DFT results

monoclinic TmScNiSi$_2$ (C2/m, No. 12) was studied in PBE, where its formation energy equals -0.83 eV per atom.
Measurements on LiNbO3 (rhombohedral, R3c) find a formation enthalpy of -1342 kJ/mol, or -2.782 eV/atom (powder, 298 K, oxide melt solution calorimetry with thermochemical cycle). Within PBE, monoclinic LiNbO$_3$ (C2/m, No. 12) (remark: doubtful: it includes the strain energy of another functional's geometry) is found to have a formation energy of -2.57 eV per atom.
Within rev-vdW-DF2, hexagonal ScBN$_2$ (P-6m2, No. 187) is found to have a formation energy of -0.03 eV per atom.
Within PET-MAD-S 1.6+D3(BJ) (machine-learned potential), trigonal Sn$_3$S$_4$Se$_2$ (P-3m1, No. 164) (P-3m1 configuration, 33% heteroatomic pairs) is found to have a formation energy of -0.53 eV per atom.
Within PBE, orthorhombic Hf$_2$NbTa$_2$C$_5$ (Imm2, No. 44) is found to have a formation energy of -0.80 eV per atom.
orthorhombic NbTi$_3$Ge$_4$ (Pmmm, No. 47) was studied in PBE, where its formation energy equals -0.42 eV per atom.
Within MACE-MPA-0 (machine-learned potential), rhombohedral GeBi$_2$S$_2$Te$_2$ (R3m, No. 160) (remark: doubtful: it includes the strain energy of another functional's geometry) is found to have a formation energy of 0.02 eV per atom.
rhombohedral ordered Sc$_{0.5}$Ga$_{0.5}$N (R-3m, No. 166) was studied in PBEsol (remark: doubtful: it includes the strain energy of another functional's geometry), where its formation energy equals -1.10 eV per atom.